Relaxed structures from a DFT study of Gd on Si's site in SiO2 (P3221)

They can include metastable forms and reference structures, such as a clean host or a free molecule. Learned potentials proposed many of the starting structures, and made any amorphous part.

A periodic cell (GdO48Si23, charge +1), relaxed in r2SCAN with forces of up to 0.22 eV/Å left:
72
Lattice="-4.9196 -8.521 0 -9.8392 0 0 0 0 -10.8317" pbc="T T T"
Si -8.571 -6.359 -10.791
Si -6.071 -1.924 -10.806
Si -10.875 -1.933 -10.713
O -11.933 -5.839 -10.303
O -4.615 -1.694 -10.165
O -7.145 -5.951 -10.132
O -9.49 -1.69 -9.772
O -9.58 -6.946 -9.683
O -4.58 -6.623 -9.735
O -7.015 -2.608 -9.653
O -2.121 -2.429 -9.648
Si -11.098 -6.672 -9.149
Si -6.056 -6.368 -9.077
Si -3.589 -2.212 -9.037
Si -8.418 -2.654 -8.933
O -11.92 -7.982 -8.821
O -9.141 -4.011 -8.536
O -6.419 -7.832 -8.428
O -4.049 -3.614 -8.397
Gd -13.804 -8.34 -7.942
O -3.485 -1.068 -7.897
O -10.967 -5.705 -7.835
O -5.85 -5.401 -7.825
O -8.3 -2.016 -7.315
Si -2.439 -0.032 -7.27
Si -10.02 -4.558 -7.248
Si -4.907 -4.246 -7.186
O -7.278 -1.116 -6.688
O -10.888 -3.378 -6.578
O -5.943 -3.176 -6.62
O -1.246 -0.801 -6.476
O -8.186 -7.539 -6.37
O -13.7 -7.233 -6.251
O -8.96 -5.058 -6.146
O -3.97 -4.687 -5.966
Si -11.079 -2.153 -5.551
Si -6.361 -2.076 -5.569
Si -8.381 -6.313 -5.329
Si -3.553 -6.074 -5.229
O -11.84 -5.967 -4.778
O -2.636 -2.288 -4.787
O -5.084 -1.427 -4.804
O -6.93 -5.96 -4.732
O -9.887 -1.958 -4.511
O -7.35 -2.593 -4.44
O -9.405 -6.725 -4.146
O -4.437 -6.34 -3.893
Si -3.895 -2.033 -3.821
Si -10.9 -6.472 -3.569
Si -5.991 -6.379 -3.481
Si -8.653 -2.311 -3.547
O -4.373 -3.426 -3.141
O -11.455 -7.85 -2.933
O -6.439 -7.832 -2.936
O -8.921 -3.7 -2.798
O -3.444 -1.052 -2.611
O -8.433 -1.099 -2.505
O -10.923 -5.33 -2.413
O -6.152 -5.274 -2.314
Si -5.12 -4.117 -1.874
Si -12.446 -8.471 -1.821
Si -7.407 -8.516 -1.84
Si -9.936 -4.28 -1.698
O -13.392 -7.321 -1.185
O -6.008 -2.99 -1.165
O -8.368 -7.425 -1.142
O -10.697 -3.036 -1.021
O -4.077 -4.749 -0.794
O -6.668 -0.575 -0.598
O -1.545 -0.603 -0.642
O -9.107 -4.966 -0.522
Si -3.542 -6.112 -0.118

A periodic cell (GdO108Si53, charge +1), relaxed in r2SCAN with forces of up to 0.10 eV/Å left:
162
Lattice="7.3794 -4.2605 -10.8317 0 8.521 -10.8317 7.3794 4.2605 10.8317" pbc="T T T"
O 5.899 4.908 -19.203
Gd 8.503 4.472 -18.792
O 5.877 3.52 -17.118
O 8.678 5.595 -17.119
O 7.485 2.411 -15.504
O 7.746 6.246 -14.793
Si 8.587 1.93 -14.441
Si 11.201 6.261 -14.355
Si 6.221 6.32 -14.311
O 8.157 0.512 -13.812
O 5.74 4.875 -13.773
O 10.58 4.858 -13.842
O 8.765 3.048 -13.296
O 6.133 7.42 -13.124
O 11.453 7.19 -13.047
Si 7.12 -0.039 -12.708
Si 4.793 4.197 -12.655
Si 9.663 4.236 -12.664
O 6.233 1.181 -12.15
O 3.794 5.311 -12.049
O 8.706 5.362 -12.018
O 7.948 -0.651 -11.471
O 10.606 3.659 -11.481
O 3.133 7.753 -11.452
O 8.152 7.871 -11.458
O 5.681 3.62 -11.432
O 13.33 7.941 -11.3
Si 8.711 -1.914 -10.865
Si 6.184 2.19 -10.884
Si 3.772 6.406 -10.869
Si 11.099 2.269 -10.826
Si 8.671 6.474 -10.845
O 7.629 2.376 -10.199
O 5.217 6.668 -10.227
O 10.148 6.676 -10.222
O 5.162 1.571 -9.797
O 2.836 5.781 -9.67
O 7.689 5.97 -9.664
O 7.732 -2.445 -9.618
O 10.122 1.802 -9.634
O 12.627 5.997 -9.613
Si 3.732 1.84 -9.109
Si 6.232 -2.141 -9.01
Si 8.657 2.001 -9.008
Si 6.216 6.179 -9.049
Si 11.137 6.246 -9.029
Si 1.457 5.797 -8.909
O 2.953 9.179 -8.888
O 7.974 9.13 -8.59
O 5.7 4.783 -8.43
O 8.195 0.627 -8.298
O 10.643 4.917 -8.278
O 11.224 7.482 -7.979
O 3.929 2.905 -7.912
O 8.692 3.177 -7.902
O 6.237 7.296 -7.879
O 6.382 -1.147 -7.77
Si 4.835 4.07 -7.275
O 1.594 6.519 -7.339
Si 7.17 8.502 -7.339
Si 12.22 8.52 -7.279
Si 9.668 4.236 -7.176
Si 7.272 0.043 -7.111
O 2.738 7.319 -6.792
O 11.165 1.047 -6.656
O 13.742 5.265 -6.682
O 6.222 1.128 -6.567
O 3.793 5.079 -6.59
O 6.248 9.603 -6.61
O 8.744 5.359 -6.493
O 11.371 9.654 -6.547
O 8.246 7.941 -6.273
O 3.319 -0.645 -6.1
O 10.592 3.524 -6.057
O 5.791 3.601 -6.072
O 0.769 3.503 -6.037
O 8.172 -0.427 -5.863
Si 3.539 6.315 -5.63
Si 11.129 2.125 -5.457
Si 13.543 6.378 -5.523
Si 8.559 6.584 -5.465
Si 3.838 -1.995 -5.394
Si 1.324 2.131 -5.391
Si 6.259 2.228 -5.382
Si 8.711 -1.8 -5.175
O 4.859 6.975 -4.967
O 12.613 2.305 -4.838
O 2.794 2.374 -4.786
O 7.74 2.421 -4.793
O 5.273 -1.744 -4.711
O 10.186 -1.539 -4.552
O 12.354 5.934 -4.551
O 9.907 6.827 -4.626
O 7.341 6.242 -4.468
O 2.568 5.945 -4.426
O 10.17 1.612 -4.261
O 5.23 10.249 -4.264
O 10.162 10.299 -4.275
O 5.274 1.776 -4.187
Si 5.919 6.519 -3.78
Si 11.037 6.21 -3.665
Si 8.689 10.535 -3.657
Si 8.709 1.859 -3.63
Si 13.599 1.892 -3.629
Si 3.797 1.981 -3.582
O 5.424 5.138 -3.11
O 8.138 0.498 -2.985
O 10.573 4.805 -3.031
O 8.192 9.159 -2.977
O 13.159 0.524 -2.895
O 3.315 0.615 -2.873
O 6.097 7.642 -2.611
O 8.787 2.964 -2.455
O 13.57 3.085 -2.532
O 3.795 3.165 -2.488
O 11.322 7.268 -2.488
O 8.724 11.695 -2.523
Si 9.687 4.148 -1.852
Si 4.694 4.361 -1.89
Si 7.227 8.531 -1.851
Si 2.307 -0.022 -1.788
Si 7.199 -0.003 -1.762
Si 12.32 -0.093 -1.664
O 6.372 1.237 -1.174
O 8.726 5.247 -1.185
O 11.339 1.029 -1.052
O 1.411 1.137 -1.096
O 3.715 5.399 -1.143
O 6.574 9.729 -0.983
O 5.773 3.77 -0.838
O 8.095 7.706 -0.778
O 10.675 3.57 -0.713
Si 6.238 2.415 -0.082
Si 11.14 2.22 0.012
Si 8.625 6.377 -0.044
Si 6.369 10.789 0.199
O 2.751 2.817 0.539
O 7.673 2.678 0.62
O 5.199 6.731 0.619
O 10.073 6.673 0.619
O 12.569 2.557 0.712
O 5.176 1.917 1.021
O 10.091 1.743 1.139
O 7.622 5.899 1.128
O 7.748 11.025 1.137
Si 3.691 2.035 1.645
Si 8.613 2.003 1.75
Si 6.156 6.103 1.762
O 5.591 4.704 2.322
O 8.136 8.691 2.325
O 10.539 4.733 2.355
O 3.765 2.956 2.983
O 8.741 2.972 3.037
O 6.218 7.123 3.028
Si 4.699 4.134 3.554
Si 9.68 4.155 3.598
Si 7.191 8.258 3.603
O 8.75 5.29 4.263
O 5.677 3.593 4.726
Si 6.208 2.215 5.373
O 7.68 2.461 5.996
O 7.711 5.93 6.628

A periodic cell (GdO48Si23, charge +1), relaxed in r2SCAN with forces of up to 0.29 eV/Å left:
72
Lattice="-4.9196 -8.521 0 -9.8392 0 0 0 0 -10.8317" pbc="T T T"
Si -8.571 -6.459 -10.818
Si -10.937 -1.924 -10.751
O -11.899 -5.791 -10.252
O -7.128 -6.161 -10.141
O -7.41 -2.861 -10.097
O -2.381 -2.473 -9.968
O -4.963 -1.863 -9.93
O -9.606 -6.957 -9.693
O -9.713 -1.654 -9.676
O -4.554 -6.486 -9.584
Si -11.106 -6.688 -9.124
Si -3.655 -2.149 -9.052
Si -6.051 -6.172 -8.993
Si -8.562 -2.713 -8.988
O -11.973 -7.983 -8.848
O -9.31 -4.098 -8.644
O -3.31 -0.826 -8.178
O -3.841 -3.419 -8.073
Gd -13.809 -8.508 -8.023
O -6.262 -7.506 -8.046
O -6.033 -4.873 -8.047
O -11.002 -5.814 -7.743
O -8.151 -1.94 -7.668
Si -10.022 -4.626 -7.275
Si -7.287 -8.498 -7.216
Si -4.925 -4.118 -7.111
O -10.837 -3.47 -6.498
O -1.203 -0.881 -6.508
O -4.118 -5.369 -6.348
O -8.886 -5.17 -6.267
O -5.668 -2.927 -6.287
O -8.19 -7.713 -6.171
O -12.928 -8.017 -5.914
O -6.603 -0.046 -5.921
Si -1.32 -2.222 -5.551
Si -6.315 -1.7 -5.4
Si -13.233 -6.394 -5.302
Si -8.37 -6.346 -5.315
O -2.834 -2.297 -5.014
O -11.833 -5.881 -4.76
O -6.912 -5.925 -4.757
O -7.665 -2.224 -4.755
O -10.206 -2.032 -4.283
O -5.166 -1.411 -4.293
O -4.475 -6.744 -4.173
O -9.39 -6.646 -4.103
Si -3.828 -2.142 -3.744
Si -5.957 -6.473 -3.57
Si -8.755 -2.164 -3.587
Si -10.871 -6.359 -3.528
O -4.145 -3.635 -3.182
O -6.538 -7.856 -3.008
O -11.486 -7.664 -2.821
O -8.709 -3.569 -2.792
O -8.512 -0.914 -2.599
O -10.851 -5.117 -2.505
O -3.214 -1.301 -2.515
O -5.901 -5.402 -2.378
Si -4.982 -4.17 -1.896
Si -12.492 -8.399 -1.79
Si -2.452 -0.054 -1.835
Si -9.763 -4.206 -1.74
O -5.871 -2.962 -1.341
O -8.432 -7.579 -1.141
O -13.422 -7.284 -1.065
O -10.506 -2.991 -1.012
O -8.996 -5.079 -0.659
O -4.048 -4.703 -0.686
O -1.439 -0.534 -0.657
O -6.741 -0.65 -0.648
Si -6.243 -2.063 -0.056
Si -3.53 -6.064 -0.006

A periodic cell (GdO108Si53, charge +1), relaxed in r2SCAN with forces of up to 0.15 eV/Å left:
162
Lattice="7.3794 -4.2605 -10.8317 0 8.521 -10.8317 7.3794 4.2605 10.8317" pbc="T T T"
Gd 8.339 4.336 -18.819
O 6.018 3.551 -17.219
O 9.166 4.56 -16.635
Si 8.923 6.192 -16.097
O 7.261 2.356 -15.343
O 7.791 6.022 -14.992
Si 8.518 1.997 -14.415
Si 6.292 6.224 -14.408
Si 11.312 6.205 -14.379
O 5.818 4.795 -13.851
O 10.699 4.846 -13.771
O 8.207 0.606 -13.666
O 8.745 3.161 -13.326
O 6.296 7.327 -13.235
O 11.392 7.291 -13.194
Si 4.879 4.174 -12.691
Si 7.139 0.012 -12.611
Si 9.696 4.264 -12.638
O 3.875 5.321 -12.178
O 8.774 5.448 -12.054
O 6.215 1.159 -11.961
O 3.131 7.74 -11.497
O 8.193 7.955 -11.516
O 7.979 -0.66 -11.417
O 10.564 3.628 -11.437
O 5.777 3.663 -11.443
O 13.146 7.969 -11.325
Si 3.685 6.335 -10.937
Si 8.664 6.55 -10.876
Si 11.094 2.246 -10.79
Si 6.207 2.258 -10.769
Si 13.654 6.551 -10.724
O 5.08 6.607 -10.191
O 10.106 6.763 -10.185
O 7.669 2.352 -10.102
O 2.627 5.633 -9.936
O 7.616 6.032 -9.764
O 12.561 5.952 -9.701
O 7.709 -2.494 -9.643
O 5.178 1.846 -9.597
O 10.155 1.786 -9.565
Si 6.184 -2.144 -9.143
Si 6.171 6.221 -9.073
Si 11.112 6.226 -9.051
Si 3.694 2.082 -9.004
Si 1.335 5.813 -9.008
Si 8.695 1.956 -8.921
O 2.833 9.187 -8.709
O 8.135 9.14 -8.48
O 10.577 4.883 -8.359
O 13.211 9.214 -8.414
O 5.779 4.845 -8.332
O 8.314 0.545 -8.217
O 6.223 -1.019 -8.005
O 6.227 7.403 -7.974
O 3.682 3.306 -7.937
O 11.272 7.398 -7.935
O 8.696 3.121 -7.801
O 1.59 6.623 -7.662
Si 7.18 8.528 -7.333
Si 12.231 8.5 -7.297
Si 7.385 -0.248 -7.177
Si 9.685 4.235 -7.172
Si 4.767 4.271 -7.211
O 13.73 5.247 -6.691
O 6.259 9.664 -6.658
O 11.186 1.034 -6.619
O 8.281 -1.492 -6.512
O 8.826 5.389 -6.464
O 4.014 5.535 -6.52
O 11.35 9.569 -6.515
O 6.658 0.771 -6.181
O 5.641 3.336 -6.215
O 8.123 7.902 -6.188
O 3.334 -0.702 -6.112
O 0.823 3.53 -6.134
O 10.67 3.555 -6.095
O 3.188 8.323 -5.928
Si 13.486 6.38 -5.578
Si 11.149 2.157 -5.458
Si 3.56 6.687 -5.469
Si 3.854 -2.039 -5.395
Si 6.293 2.136 -5.362
Si 1.335 2.194 -5.392
Si 8.495 6.552 -5.402
O 5.333 -1.81 -4.784
O 2.819 2.428 -4.808
O 12.608 2.351 -4.798
O 12.124 6.052 -4.809
O 10.296 -1.757 -4.708
O 7.687 2.636 -4.72
O 4.873 7.039 -4.608
O 2.411 6.082 -4.542
O 7.282 6.055 -4.477
O 9.735 6.91 -4.452
O 10.115 1.686 -4.303
O 5.264 1.716 -4.19
O 5.369 10.236 -4.225
O 10.219 10.285 -4.231
Si 10.979 6.249 -3.695
Si 8.72 10.515 -3.663
Si 3.787 1.964 -3.597
Si 8.684 1.983 -3.626
Si 13.616 1.987 -3.596
Si 5.978 6.404 -3.615
O 8.091 0.585 -3.07
O 10.575 4.813 -3.074
O 5.482 5.013 -2.976
O 8.199 9.15 -2.987
O 3.27 0.586 -2.937
O 13.2 0.607 -2.874
O 3.775 3.103 -2.454
O 13.578 3.189 -2.511
O 11.437 7.21 -2.492
O 8.693 11.683 -2.541
O 8.789 3.014 -2.394
O 6.246 7.489 -2.446
Si 9.678 4.241 -1.857
Si 2.29 -0.039 -1.819
Si 7.212 0.011 -1.834
Si 4.658 4.281 -1.798
Si 7.267 8.556 -1.811
Si 12.242 -0.014 -1.738
O 11.206 1.108 -1.215
O 6.28 1.157 -1.202
O 8.727 5.382 -1.243
O 1.411 1.129 -1.117
O 3.69 5.369 -1.104
O 6.483 9.779 -1.102
O 5.665 3.659 -0.697
O 10.644 3.673 -0.692
O 8.149 7.85 -0.668
Si 11.101 2.26 -0.094
Si 1.344 2.308 -0.025
Si 6.168 2.275 -0.034
Si 8.631 6.454 -0.033
O 12.59 2.491 0.507
O 7.626 2.536 0.618
O 2.764 2.734 0.578
O 5.205 6.708 0.625
O 10.087 6.689 0.608
O 7.644 11.081 0.988
O 5.138 1.736 1.09
O 10.123 1.773 1.089
O 7.63 5.897 1.11
Si 3.663 1.966 1.728
Si 8.659 2.012 1.739
Si 6.169 6.092 1.771
O 7.989 8.679 2.176
O 5.612 4.685 2.33
O 10.621 4.972 2.542
O 8.799 3.095 2.925
O 3.805 2.942 3.022
O 6.209 7.085 3.057
Si 7.191 8.269 3.535
Si 4.733 4.134 3.578
Si 9.709 4.216 3.634
O 8.721 5.25 4.367
O 5.706 3.612 4.767
Si 6.279 2.229 5.363
O 7.777 2.434 5.93
O 7.731 6.075 6.661

A periodic cell (GdO48Si23, charge +1), relaxed in r2SCAN with forces of up to 0.25 eV/Å left:
72
Lattice="-4.9196 -8.521 0 -9.8392 0 0 0 0 -10.8317" pbc="T T T"
Si -13.454 -6.371 -10.726
Si -8.767 -6.406 -10.661
O -9.42 -1.834 -10.353
O -4.578 -1.861 -10.233
O -5.097 -6.53 -10.117
O -10.019 -7.043 -9.839
O -2.051 -2.577 -9.834
O -7.059 -2.578 -9.644
O -12.449 -6.475 -9.473
O -7.604 -6.286 -9.547
Si -8.573 -2.429 -9.1
Si -3.449 -2.193 -9.143
Si -6.137 -6.349 -8.93
Si -11.126 -6.9 -8.644
O -9.21 -3.857 -8.61
O -3.855 -3.441 -8.211
O -3.266 -0.855 -8.232
O -6.073 -7.704 -7.962
O -5.88 -5.099 -7.956
O -11.085 -8.44 -7.86
O -8.693 -1.457 -7.857
O -10.714 -5.76 -7.608
Si -7.365 -8.438 -7.254
Si -9.921 -4.405 -7.275
Si -5.018 -3.954 -7.224
O -5.974 -2.7 -6.861
O -13.235 -6.636 -6.808
O -10.969 -3.353 -6.592
O -8.262 -7.341 -6.53
Gd -9.117 -0.04 -6.466
O -6.554 -0.126 -6.43
O -1.618 -0.802 -6.152
O -8.832 -4.771 -6.124
O -4.381 -4.438 -5.801
Si -6.065 -1.608 -5.702
Si -3.652 -5.845 -5.459
Si -8.506 -6.184 -5.412
Si -1.317 -2.255 -5.447
O -9.725 -1.877 -4.764
O -4.708 -1.509 -4.835
O -7.249 -1.974 -4.658
O -4.737 -6.849 -4.627
O -9.731 -6.711 -4.516
O -7.174 -5.919 -4.548
O -12.208 -5.708 -4.5
O -2.39 -2.583 -4.339
Si -8.535 -2.209 -3.685
Si -6.024 -6.584 -3.635
Si -11.049 -6.438 -3.632
Si -3.788 -2.154 -3.645
O -6.586 -7.969 -3.043
O -11.557 -7.844 -3.015
O -8.746 -3.637 -2.951
O -4.341 -3.49 -2.954
O -8.542 -1.039 -2.584
O -10.659 -5.436 -2.451
O -3.588 -1.061 -2.483
O -5.589 -5.666 -2.406
Si -7.505 -8.512 -1.814
Si -9.757 -4.284 -1.806
Si -7.456 -0.09 -1.838
Si -4.833 -4.413 -1.73
O -10.763 -3.108 -1.352
O -8.36 -7.371 -1.065
O -13.163 -7.56 -0.93
O -5.91 -3.584 -0.877
O -6.49 -1.004 -0.938
O -3.647 -4.975 -0.751
O -1.613 -0.656 -0.722
O -9.018 -4.945 -0.519
Si -10.881 -2.043 -0.149
Si -6.033 -2.234 0

A periodic cell (GdO108Si53, charge +1), relaxed in r2SCAN with forces of up to 0.10 eV/Å left:
162
Lattice="7.3794 -4.2605 -10.8317 0 8.521 -10.8317 7.3794 4.2605 10.8317" pbc="T T T"
O 6.034 5.04 -18.777
Gd 8.089 4.193 -17.329
O 5.701 3.524 -16.856
O 7.514 2.48 -15.565
O 7.671 6.025 -15.337
Si 8.733 2.115 -14.517
Si 6.268 6.278 -14.515
Si 11.12 6.478 -14.383
O 5.761 4.849 -13.953
O 8.48 0.686 -13.82
O 10.569 5.056 -13.847
O 8.777 3.24 -13.375
O 6.401 7.306 -13.289
O 11.283 7.489 -13.14
Si 4.906 4.242 -12.709
Si 9.7 4.371 -12.669
Si 7.604 -0.007 -12.604
O 3.99 5.369 -12.03
O 8.735 5.457 -11.981
O 6.634 1.103 -11.942
O 5.925 3.635 -11.621
O 8.569 -0.644 -11.457
O 10.646 3.698 -11.546
O 3.33 7.823 -11.458
O 8.185 7.959 -11.455
O 13.174 7.941 -11.368
Si 6.352 2.282 -10.863
Si 11.142 2.318 -10.867
Si 3.848 6.436 -10.821
Si 8.73 6.585 -10.818
Si 8.705 -2.07 -10.665
O 10.231 6.766 -10.249
O 7.72 2.61 -10.089
O 5.288 6.701 -10.142
O 7.354 -2.305 -9.829
O 5.202 1.833 -9.822
O 2.825 5.857 -9.712
O 12.695 5.998 -9.673
O 10.183 1.873 -9.648
O 7.788 6.113 -9.595
Si 3.789 2.07 -9.073
Si 1.328 6.065 -9.13
Si 11.232 6.306 -9.075
Si 8.748 2.106 -8.961
Si 6.31 6.264 -8.972
Si 6.149 -2.074 -8.821
O 8.236 0.729 -8.292
O 5.874 4.843 -8.342
O 10.714 4.995 -8.305
O 8.119 9.139 -8.304
O 1.219 7.15 -7.974
O 11.34 7.539 -8.02
O 3.89 3.204 -7.915
O 8.841 3.215 -7.801
O 6.299 7.356 -7.772
O 3.727 8.68 -7.83
O 6.327 -0.918 -7.723
Si 4.784 4.365 -7.252
Si 9.78 4.343 -7.158
Si 12.174 8.57 -7.15
Si 7.214 0.288 -7.122
Si 7.193 8.54 -7.137
O 8.876 -2.405 -6.776
O 3.869 5.652 -6.835
O 6.255 1.498 -6.66
O 13.683 5.34 -6.647
O 8.825 5.475 -6.529
O 6.265 9.704 -6.516
O 11.21 9.653 -6.494
O 11.263 1.134 -6.442
O 3.324 8.336 -6.431
O 3.219 -0.608 -6.079
O 0.772 3.627 -6.098
O 10.723 3.692 -6.018
O 8.123 7.948 -5.955
O 5.522 3.851 -5.901
O 8.022 -0.144 -5.779
Si 3.827 6.827 -5.746
Si 1.307 2.222 -5.501
Si 3.745 -1.949 -5.372
Si 8.716 -1.559 -5.431
Si 6.15 2.461 -5.355
Si 13.464 6.313 -5.402
Si 11.158 2.3 -5.316
Si 8.636 6.55 -5.347
O 5.17 6.863 -4.86
O 5.219 -1.682 -4.776
O 2.756 2.449 -4.843
O 7.598 2.69 -4.681
O 2.603 6.571 -4.701
O 10.066 -1.376 -4.582
O 12.577 2.548 -4.582
O 10.067 6.81 -4.645
O 12.457 5.807 -4.297
O 7.579 5.979 -4.27
O 5.145 10.47 -4.283
O 5.194 1.796 -4.23
O 10.053 1.863 -4.22
O 10.165 10.318 -4.188
Si 6.117 6.276 -3.658
Si 3.709 1.989 -3.623
Si 13.713 2.011 -3.563
Si 8.601 2.085 -3.561
Si 11.072 6.202 -3.546
Si 8.699 10.506 -3.535
O 5.569 4.917 -2.968
O 3.21 0.619 -2.933
O 13.233 0.633 -2.883
O 8.054 0.699 -2.946
O 10.529 4.843 -2.903
O 8.197 9.103 -2.915
O 3.688 3.158 -2.507
O 6.21 7.41 -2.516
O 14.033 3.127 -2.433
O 11.345 7.314 -2.424
O 8.756 11.619 -2.368
O 8.692 3.103 -2.305
Si 7.195 0.012 -1.766
Si 4.64 4.252 -1.809
Si 7.159 8.512 -1.823
Si 2.348 -0.044 -1.727
Si 12.283 0.08 -1.706
Si 9.62 4.265 -1.7
O 6.189 9.689 -1.278
O 3.741 5.436 -1.178
O 6.16 1.037 -1.071
O 11.446 1.312 -1.11
O 8.687 5.434 -1.118
O 1.454 1.07 -0.984
O 5.445 3.518 -0.613
O 8.005 7.885 -0.597
O 10.59 3.709 -0.528
Si 6.277 10.74 -0.055
Si 5.966 2.153 0.095
Si 11.025 2.283 0.095
Si 8.606 6.539 0.056
O 7.795 10.81 0.452
O 5.244 6.77 0.571
O 10.07 6.812 0.673
O 7.369 2.506 0.795
O 9.815 1.611 0.899
O 2.511 2.063 1.25
O 12.208 2.479 1.165
O 7.639 5.964 1.217
O 4.996 1.572 1.263
Si 8.527 1.979 1.776
Si 6.152 6.203 1.788
Si 3.724 1.723 2.269
O 8.128 8.922 2.3
O 5.524 4.839 2.375
O 10.724 4.939 2.445
O 8.845 3.126 2.861
O 6.207 7.278 3.002
O 3.931 2.957 3.281
Si 9.734 4.28 3.534
Si 7.215 8.418 3.527
Si 4.799 4.256 3.698
O 8.757 5.412 4.131
O 5.907 3.767 4.771
Si 6.255 2.344 5.447
O 7.7 2.474 6.132
O 7.686 5.947 6.468
